When Pb₂GeSn (P3m1) is calculated with revPBE, the ΔH_f is 0.20 eV/atom.
We ran PET-OMat-S (machine-learned potential) on CsSnI₂Br perovskite (P4/mmm) (-1% uniaxial strain parallel to [100]) and found that its E_strained − E_unstrained is 0.584 meV atom⁻¹ and its uniaxial stress (+ tensile, − compressive) is -0.399 GPa.
We ran PBE on VIrSb (Pbca) and found that its mean atomic volume is 18.1 Å³ per atom.
We ran PBE on TiVO₄ (Cm) ((010) plane strained biaxially by +2.4%, remaining dimensions unchanged) and found that its net magnetization is 0.17 μ_B/atom.
When HfSn3O8 (I-42m) (at 7.5 GPa) is calculated with r²SCAN+rVV10, the hole conductivity effective mass (directional harmonic mean) is 1.529 m_0.
As measured, Pt3Sn (Pm-3m) has a volume of 16.00 Å³/atom (diffraction). We ran PW91 on L12 Pt₃Sn and found that its mean atomic volume is 16.8 Å³ per atom.
We ran PET-OMat-S+D3(BJ) (machine-learned potential) on InSbSTe₂ (R3m) (remark: doubtful: the cell is unstable against strain in DFT) and found that its bulk modulus B_0 is 40 GPa.
We ran r2SCAN on MoSiC2 (P-4m2) and found that its mean atomic volume is 11.7 Å³ per atom.